Simulation summary

formula, symmetry, theory, result, measured
Cu5NiO8, R-3m, PBEsol, calculated density 6.116 g/cm3; average distance from each atom to its closest neighbor 1.910 Å; lattice parameter a 5.763 Å; cell length c 14.29 Å; avg. distance from Ni to its 4 NNs 1.894 Å; avg. distance from Cu to its 4 NNs 1.953 Å, -
Hf₂TaTiSi₈, #6, PBEsol, calculated density 7.445 g/cm3; average distance from each atom to its closest neighbor 2.525 Å; lattice parameter a 7.184 Å; b-axis lattice constant 3.603 Å; cell length c 7.212 Å; β (conventional cell) 104.4 deg, -
Al₂B₄PN₅, #21, r2SCAN, calculated density 3.291 g/cm3; average distance from each atom to its closest neighbor 1.709 Å; lattice parameter a 4.041 Å; b-axis lattice constant 12.27 Å; cell length c 4.034 Å; avg. distance from N to its 2 NNs 1.676 Å, -
PdCuGe₄, #166, PBE, calculated density 7.043 g/cm3; average distance from each atom to its closest neighbor 2.571 Å; lattice parameter a 4.306 Å; cell length c 20.28 Å; avg. distance from Ge to its 4 NNs 2.604 Å, -
Bi₂Sb₂Se₃Te₃, #12, r2SCAN+D3(BJ), calculated density 6.894 g/cm3; average distance from each atom to its closest neighbor 2.896 Å; lattice parameter a 20.15 Å; b-axis lattice constant 4.220 Å; cell length c 7.310 Å; β (conventional cell) 96.81 deg, -
Mg₅HgSTeSe₄, #8, PBEsol, calculated density 4.080 g/cm3; average distance from each atom to its closest neighbor 2.560 Å; lattice parameter a 15.63 Å; b-axis lattice constant 4.264 Å; cell length c 10.09 Å; β (conventional cell) 105.1 deg, -
Si₅C₃SnGe, #8, PBE, calculated density 4.173 g/cm3; average distance from each atom to its closest neighbor 2.025 Å; lattice parameter a 11.18 Å; b-axis lattice constant 3.250 Å; cell length c 8.996 Å; β (conventional cell) 116.4 deg, -
Ca2AsP5, Cm, r2SCAN, calculated density 3.092 g/cm3; average distance from each atom to its closest neighbor 2.394 Å; lattice parameter a 8.746 Å; b-axis lattice constant 7.307 Å; cell length c 5.655 Å; β (conventional cell) 112.9 deg, -
Sn3Sb2As, Immm, PBE, calculated density 6.684 g/cm3; average distance from each atom to its closest neighbor 2.976 Å; lattice parameter a 4.277 Å; b-axis lattice constant 6.078 Å; cell length c 12.89 Å; avg. distance from As to its 6 NNs 2.951 Å, -
body-centered tetragonal indium, -, PBE, calculated density 6.943 g/cm3; avg. distance from In to its 12 NNs 3.390 Å, "density = 7.31 g/cm³ (face-centred tetragonal, 293 K)"
Hf₃ZrO₈, #121, PBE, calculated density 9.133 g/cm3; average distance from each atom to its closest neighbor 2.071 Å; lattice parameter a 5.103 Å; cell length c 10.54 Å; avg. distance from Hf to its 4 NNs 2.070 Å; avg. distance from Zr to its 4 NNs 2.075 Å, -
Rb₈Se₃S, #221, PBE, calculated density 3.039 g/cm3; average distance from each atom to its closest neighbor 3.453 Å; lattice parameter a 8.044 Å; avg. distance from Se to its 8 NNs 3.499 Å; avg. distance from S to its 8 NNs 3.437 Å, -
B₆As₂PSb₃, #157, PBE, calculated density 5.368 g/cm3; average distance from each atom to its closest neighbor 2.084 Å; lattice parameter a 6.110 Å; cell length c 5.847 Å; avg. distance from P to its 4 NNs 2.024 Å; avg. distance from As to its 4 NNs 2.161 Å, -
Ga₃AsP₂, #99, PBE, calculated density 5.156 g/cm3; average distance from each atom to its closest neighbor 2.489 Å; lattice parameter a 3.696 Å; cell length c 8.159 Å; avg. distance from Ga to its 6 NNs 2.701 Å, -
LaYO2I2, Imma, PBE+D3(BJ), calculated density 5.778 g/cm3; average distance from each atom to its closest neighbor 2.643 Å; lattice parameter a 5.692 Å; b-axis lattice constant 5.706 Å; cell length c 18.18 Å; avg. distance from La to its 4 NNs 2.390 Å, -
In2Ga2SbP3, Cmm2, PBE, calculated density 4.699 g/cm3; average distance from each atom to its closest neighbor 2.502 Å; lattice parameter a 8.287 Å; b-axis lattice constant 8.370 Å; cell length c 5.948 Å; avg. distance from In to its 4 NNs 2.632 Å, -
hafnium silicate, #109, PBEsol, calculated density 7.395 g/cm3; average distance from each atom to its closest neighbor 1.808 Å; lattice parameter a 6.381 Å; cell length c 5.968 Å; avg. distance from Si to its 6 NNs 1.843 Å; avg. distance from Hf to its 6 NNs 2.050 Å, "HfSiO4 (hafnon, zircon type, I41/amd): density = 7 g/cm³"
Ga₄AlP₄Sb, #8, PBEsol, calculated density 4.230 g/cm3; average distance from each atom to its closest neighbor 2.382 Å; lattice parameter a 20.50 Å; b-axis lattice constant 3.944 Å; cell length c 5.563 Å; β (conventional cell) 105.7 deg, -
Nb₃W₅Se₈S₈, #1, PBE+D3(BJ), calculated density 7.543 g/cm3; average distance from each atom to its closest neighbor 2.457 Å; lattice parameter a 6.540 Å; b-axis lattice constant 6.541 Å; cell length c 12.73 Å; avg. distance from W to its 6 NNs 2.478 Å, -
ferroelectric lithium niobate, -, PBE, calculated density 4.506 g/cm3; average distance from each atom to its closest neighbor 1.924 Å; lattice parameter a 5.190 Å; cell length c 14.02 Å; avg. distance from Nb to its 6 NNs 2.022 Å, "density = 4.64 g/cm³ (298 K), a = 5.148 Å (trigonal, single crystal)"
Hf₂CN, #123, PBE, calculated density 13.14 g/cm3; average distance from each atom to its closest neighbor 2.293 Å; avg. distance from N to its 6 NNs 2.295 Å; avg. distance from C to its 6 NNs 2.295 Å, -
MgHgIn₄S₈, #216, PBEsol, calculated density 4.935 g/cm3; average distance from each atom to its closest neighbor 2.535 Å; lattice parameter a 10.82 Å; avg. distance from Hg to its 4 NNs 2.526 Å; avg. distance from Mg to its 4 NNs 2.481 Å, -
La₄Te₃SO₄, #8, PBE, calculated density 6.258 g/cm3; average distance from each atom to its closest neighbor 2.485 Å; lattice parameter a 6.243 Å; b-axis lattice constant 14.09 Å; cell length c 6.240 Å; β (conventional cell) 90.98 deg, -
L1₀-ordered AgAu, -, PBE, calculated density 14.22 g/cm3; average distance from each atom to its closest neighbor 2.909 Å; avg. distance from Au to its 12 NNs 2.931 Å; avg. distance from Ag to its 12 NNs 2.931 Å, -
WMoSeS₃, #156, rev-vdW-DF2, calculated density 6.792 g/cm3; average distance from each atom to its closest neighbor 2.436 Å; lattice parameter a 3.201 Å; cell length c 12.53 Å; avg. distance from S to its 3 NNs 2.417 Å, -
InAl₃O₆, #8, PBE, calculated density 4.450 g/cm3; average distance from each atom to its closest neighbor 1.835 Å; lattice parameter a 12.41 Å; b-axis lattice constant 3.070 Å; cell length c 5.862 Å; β (conventional cell) 102.8 deg, -
Al2In4SbAs4P, P1, PBEsol, calculated density 5.000 g/cm3; average distance from each atom to its closest neighbor 2.496 Å; lattice parameter a 6.955 Å; b-axis lattice constant 7.283 Å; cell length c 7.293 Å; avg. distance from In to its 4 NNs 2.642 Å, -
CaCu5-type YCo₅, -, PBEsol, calculated density 8.084 g/cm3; average distance from each atom to its closest neighbor 2.461 Å; lattice parameter a 4.833 Å; cell length c 3.894 Å; avg. distance from Co to its 6 NNs 2.400 Å, "density = 7.6 g/cm³ (X-ray density), a = 4.945, c = 3.968 Å (CaCu5-type hexagonal, powder, 290 K, neutron diffraction)"
Sr3MgIrO6, R-3c, LDA, calculated density 6.761 g/cm3; average distance from each atom to its closest neighbor 2.124 Å; lattice parameter a 9.453 Å; cell length c 10.96 Å; avg. distance from Mg to its 6 NNs 2.136 Å, "a = 9.666, c = 11.103 Å (powder)"
Ca₂Mg₂HfScGe₄, #38, PBEsol, calculated density 5.191 g/cm3; average distance from each atom to its closest neighbor 2.713 Å; lattice parameter a 4.097 Å; b-axis lattice constant 10.25 Å; cell length c 9.792 Å; avg. distance from Hf to its 6 NNs 2.861 Å, -
Mg₄SnPbO₈, #216, PBE, calculated density 5.458 g/cm3; average distance from each atom to its closest neighbor 2.057 Å; lattice parameter a 8.753 Å; avg. distance from Pb to its 4 NNs 2.089 Å; avg. distance from Sn to its 4 NNs 2.008 Å, -
Mg₂CdZnS₃O, #6, PBEsol, calculated density 3.598 g/cm3; average distance from each atom to its closest neighbor 2.178 Å; lattice parameter a 6.200 Å; b-axis lattice constant 3.838 Å; cell length c 6.567 Å; β (conventional cell) 90.34 deg, -